DFT results

hexagonal Ge1 Mn1 Pd1 [P6̄2m] by MACE-MPA-0 (machine-learned potential) → V/N 15 Å3/atom [measured: volume = 15.17 Å³/atom (diffraction)]
In1 Sb1 by DFT-PBEsol → V/N 34 Å3/atom [measured: volume = 33.98 Å³/atom (diffraction)]
trigonal Se1 Te1 Zr1 [P3m1] by DFT (LDA) → V/N 26 Å3/atom
SiO2 [C2221] by DFT-PBEsol → V/N 15 Å3/atom [measured: volume = 15.08 Å³/atom (diffraction)]
monoclinic Al3 As6 Ga1 In2 [C2] by PET-MAD-S 1.6 (machine-learned potential) → V/N 25 Å3/atom
trigonal ordered ZnSe₀.₅Te₀.₅ [P3m1] by PW91 → V/N 27 Å3/atom
orthorhombic V1 W2 [Fmmm] by DFT-PBEsol → V/N 15 Å3/atom
hexagonal Hf1 Rh1 Si1 [P6̄2m] by PET-MAD-S 1.6 (machine-learned potential) → V/N 16 Å3/atom
trigonal ordered Hf₀.₂₅Zr₀.₇₅S₂ [P3̄m1] by PBE+D3(BJ) → V/N 22 Å3/atom
hcp Ru [P63/mmc] by DFT-PBE → V/N 14 Å3/atom [measured: volume = 13.57 Å³/atom (diffraction)]
monoclinic Cd2 Hg2 Mg1 Te6 Zn1 [C2] by DFT-r2SCAN → V/N 34 Å3/atom
rhombohedral O14 Sn1 Ti3 Y4 [R3̄m] by DFT-PBEsol → V/N 12 Å3/atom